## GeSi3 [P-4m2, tetragonal], -1% biaxial strain in the (100) plane
GFN1-xTB (tight binding) results
remark: doubtful: the gap is so narrow that the bands may be crossed or inverted
theoretical band gap: 0.09 eV

## NiFeCa2O5 [Ima2, orthorhombic]
PBE+U results
volume: 12.4 Å³/atom

## IrCoNi2Si8 [Cm]
DFT-PBE results
volume: 13.8 Å³/atom

## fluorite MgF2 [Fm-3m, cubic]
DFT (r2SCAN) results
remark: without LO-TO splitting
top optical phonon: 409 cm-1
expt.: MgF2 (rutile, P42/mnm): highest zone-centre phonon = 511.2 cm⁻¹ (single crystal, 300 K, Raman spectroscopy)

## SnC7 [P-43m, cubic], on the lattice of GeC7
GFN1-xTB (tight binding) results
theoretical band gap: 2.85 eV

## Sn5Ge3 [Cm, monoclinic], on the lattice of Sn5Si3
DFT (r2SCAN) results
mean distance to the nearest neighbour: 2.639 Å
mean distance from the Ge site to its 4 nearest neighbours: 2.636 Å

## CuAsTe2 [P-4m2, tetragonal]
DFT-PBEsol results
density of states within about 0.2 eV of the Fermi level: 0.268 states/eV per atom
mean Fermi velocity: 4.077 10⁵ m/s

## Ge7Si3 [R3m, rhombohedral], +3% biaxial strain in the (0001) plane
DFT-PBEsol results
strain normal to the (0001) plane: -1.181 %